Computed values

Task: estimate the PBEsol result for the (010) surface of Ba3Sr3Mg2 (space group Immm) (8.9 Å film).
Answer: work function Φ 2.55 eV

Task: estimate the HSE06 result for LaBaSi₂ (100) (space group Cmcm) (11.4 Å thick) (remark: doubtful: it includes the strain energy of another functional's geometry).
Answer: surface energy 0.95 J/m²

Task: estimate the r2SCAN+SOC result for IrFeTi₂ (space group Fm-3m).
Answer: net magnetic moment μ 0.22 μB/atom

Q: What does mBEEF give for IrNi₃Zr₂ (space group R-3m) (remark: doubtful: the cell and its end members may not have kept one structure)?
A: The E_mix (ref. ZrNi₂ and ZrIr₂, both Fd-3m) is -79.84 meV per atom.

Task: estimate the r2SCAN result for rocksalt LaS.
Answer: a-axis length 5.889 angstrom
Experiment gives it a = 5.788 Å (diffraction).

Q: What does HSE06 give for Sn₂La₆Te₃S (space group P-1)?
A: The DOS within ~0.4 eV of EF is 0.326 states/eV per atom.

Task: estimate the r2SCAN+D3(BJ) result for a 2D sheet of Bi₃Te₄ (space group R-3m) (2-layer).
Answer: work function Φ 4.37 eV

Task: estimate the r2SCAN result for GaPtSi (space group F-43m).
Answer: DOS within ~0.4 eV of EF 0.314 states/eV per atom

Task: estimate the PBEsol result for In substituting for Fe in Rb2FeSe2O6 (space group R-3m) (1 in 4).
Answer: substitution energy -0.20 eV

Q: What does r2SCAN give for a neutral C_{N} center (site 1 of 3) in V₂Ta₂CN₃ (space group P3m1) (32-atom supercell)?
A: The DOS within ~0.4 eV of EF is 0.644 states/eV per atom.

Q: What does r2SCAN give for Ni₃PdSr₂As₄ (space group P-4m2)?
A: The DOS within ~0.4 eV of EF is 0.580 states/eV per atom.

Q: What does r2SCAN give for Ga₈Zn₄Mn (space group Immm)?
A: The DOS within ~0.4 eV of EF is 0.372 states/eV per atom, the spin polarization around the Fermi energy is -22.07 % and the highest spin moment of any atom is 3.280 Bohr magnetons.

Q: What does HSEsol give for GaPtCoMn (110) (space group F-43m) (6.3 Å thick)?
A: The net magnetic moment μ is 1.47 μB/atom.

Task: estimate the WC result for a neutral Hᵢ center in ZnPt₉Sc₂ (space group P4/mmm) (24-atom supercell).
Answer: DOS within ~0.4 eV of EF 0.614 states/eV per atom

Q: What does PBEsol give for Co₂NiGe₂ (space group Pmma)?
A: The a-axis length is 4.906 angstrom, the b-axis lattice constant is 3.766 angstrom and the c is 6.569 angstrom.

Task: estimate the optB86b-vdW result for PbLi₂GeSe₄ (100) (space group I-42m) (6.8 Å thick).
Answer: ionization energy 6.15 eV

Task: estimate the WC result for PdSrP (space group Amm2) (remark: doubtful: it includes the strain energy of another functional's geometry).
Answer: formation energy per atom -1.09 eV per atom

Q: What does r2SCAN give for a Cu_{Ni} center in NiHfP (space group P-6m2) (1/12 substitution)?
A: The substitution energy is 0.98 eV.

Q: What does PBEsol give for Zn₂NiCo (space group Fm-3m)?
A: The mean atomic volume is 11.4 A^3/atom.

Task: estimate the PBEsol result for a neutral Ga_{P} center (next to 2 Ga and 2 In) in Ga₆InP₂As₅ (space group Cm) (vs. pure elements, 28 atoms/cell).
Answer: formation energy E_f 2.05 eV

Task: estimate the MGGAC result for a neutral Vac_{In} center (next to 3 N) in In₄N₂PAs (space group P3m1) (32-atom supercell).
Answer: DOS within ~0.4 eV of EF 0.296 states/eV per atom

Task: estimate the r2SCAN result for a neutral Vac_{P} center in Ni₄YbP₂ (space group P4₂/mnm) (28-atom supercell) (remark: doubtful).
Answer: DOS within ~0.4 eV of EF 1.818 states/eV per atom

Task: estimate the HSE06 result for BiCu₄P₁₀ (space group R3m).
Answer: DOS within ~0.4 eV of EF 0.138 states/eV per atom

Task: estimate the r2SCAN result for Cu₅Si (space group P-62m).
Answer: mean atomic volume 11.5 A^3/atom